Computed values

BaCdOSe (space group Cmcm) by DFT-PBE → directionally averaged hole effective mass (harmonic mean) 0.446 m_e
InGaSb2 (space group P3m1) by DFT-PBEsol → ρ_calc 5.621 g cm⁻³, average nearest-neighbor distance 2.714 Å, lattice constant a 4.460 Å, cell length c 14.68 Å, average distance from the Sb site to its 4 nearest neighbors 2.740 Å
Pb2SSe (space group P-1), P-1-type ordering by PET-OMat-S (machine-learned potential) → volume 28.5 A^3/atom
Ga4Al2P5Sb (space group Pm) by DFT-PBEsol → CBM effective mass 0.13 m_e
VTaO4 (space group Cmmm), P = 15 GPa by DFT-PBEsol → electronic DOS in a window of about ±0.2 eV centered on the Fermi energy 0.549 states/eV per atom, spin polarization around the Fermi energy 85.98 %, highest spin magnetic moment among all atomic sites 1.580 μB
ZnSiSb2 (space group R3m) by PET-OMat-S (machine-learned potential) → VRH shear modulus G 17.49 GPa, Young's modulus (Voigt–Reuss–Hill average) 46.42 GPa, elastic stiffness constant C11 72.32 GPa, elastic stiffness constant C12 42.60 GPa, elastic stiffness constant C13 24.68 GPa, elastic stiffness constant C33 74.79 GPa
Cu2GaAlO4 (space group Pnnm), -4.5% biaxial strain in the (001) plane by DFT-PBEsol (remark: doubtful) → directionally averaged hole effective mass (harmonic mean) 1.661 m_e
Fe4SeTe3 (space group P-6m2) by PET-OMat-S (machine-learned potential) → B_0 31 GPa
CuInSe2 (space group R3m), under uniaxial strain of -1% in the [11-20] direction by DFT-PBEsol → lattice constant a 4.081 Å, cell length c 20.03 Å, ρ_calc 5.844 g cm⁻³, average nearest-neighbor distance 2.445 Å, shortest bond length from Cu to its first coordination sphere 2.380 Å, distance from Cu to its farthest first-shell neighbor 2.484 Å [measured: unstrained CuInSe2 (chalcopyrite, I-42d): density 5.77 g/cm³]
TaNiGe2Si2 (space group F222), on the lattice of VNiGe2Si2 by DFT-PBE → electronic DOS in a window of about ±0.2 eV centered on the Fermi energy 0.597 states/eV per atom
Ag2CuAl9 (space group P4/mmm), (001) in-plane biaxial strain of +2.4% by r²SCAN+D3(BJ) → electronic DOS in a window of about ±0.4 eV centered on the Fermi energy 0.341 states/eV per atom
BiSbS3, 2D sheet, at the lattice parameters of BiSbSe3 by DFT-PBE → calculated minimum vertical band gap 1.175 eV
In2NAs (space group R3m), under uniaxial strain of -1% in the [0001] direction by DFT-PBEsol → electronic DOS in a window of about ±0.2 eV centered on the Fermi energy 0.145 states/eV per atom, total energy per atom referenced to zero strain 0.826 meV atom⁻¹, uniaxial tensile stress (negative in compression) -1.216 GPa
SrCu3AuSb2 (space group R3m) by DFT (LDA) → volume 19.0 A^3/atom
Zr2Nb2Si3Ge (space group Pm) by PET-MAD-S 1.6 (machine-learned potential) → heat of formation -0.76 eV per atom
GaScN2 (space group P-4m2) by DFT-PBE → volume 13.3 A^3/atom
2H delafossite CuInO2 by r²SCAN+D4 → VRH shear modulus G 39.38 GPa, Young's modulus (Voigt–Reuss–Hill average) 108.2 GPa, elastic stiffness constant C11 193.4 GPa, elastic stiffness constant C12 82.59 GPa, elastic stiffness constant C13 112.3 GPa
LiAg3 (space group I4/mmm), (001) in-plane biaxial strain of +1.5% by DFT-PBEsol → calculated band gap E_g 0.00 eV
InGa2AlSe4 (space group P3m1), +2% (0001) biaxial strain, out-of-plane dimension fixed by PBE+D4 → CBM effective mass 0.10 m_e
Hf3VSi8 (space group C222) by r²SCAN+rVV10 (remark: doubtful: it includes the strain energy of another functional's geometry) → heat of formation -0.46 eV per atom
HfWC2 (space group R-3m), (11-20) in-plane biaxial strain of +1.2% by PET-MAD-S 1.6 (machine-learned potential) → total energy per atom referenced to zero strain 5.053 meV atom⁻¹, ⟨σ_∥⟩ (tension positive) 5.825 GPa
HfNF (space group P-1), (001) in-plane biaxial strain of -1% by DFT-PBE → volume 13.6 A^3/atom
Mg2Cd2Te3Se (space group C2), (001) in-plane biaxial strain of -0.5% by HSE06@PBE → calculated minimum vertical band gap 2.205 eV
GdNi9Sn2 (space group P4/mbm) by PBE+U → highest spin magnetic moment among all atomic sites 6.900 μB
MnSbS3 (space group C2/m) by DFT (LDA) (remark: doubtful) → CBM effective mass 0.74 m_e
RbAgO (space group P4/nmm) by DFT-PBEsol (remark: doubtful) → directionally averaged hole effective mass (harmonic mean) 2.779 m_e
Ti3Ta2NbC6 (space group P3m1), +1.6% biaxial strain in the (0001) plane by DFT-PBE → electronic DOS in a window of about ±0.4 eV centered on the Fermi energy 0.292 states/eV per atom
BaCaSn2O6 (space group P4/mmm) by DFT-PBEsol → CBM effective mass 0.20 m_e
ZnSiO3 (space group R32) by SevenNet-l3i5 (machine-learned potential) → volume 9.2 A^3/atom [measured: ZnSiO3 (C2/c): volume 11.05 Å³/atom (diffraction)]
KSbF6 (space group P42/mcm), at 10 GPa by DFT-PBEsol → ΔV/V -20.57 %
In2NP (space group P-6m2) by PBE+D3(BJ) → volume 24.3 A^3/atom
TiCuAl (space group P3m1) by DFT (r2SCAN) → calculated band gap E_g 0.00 eV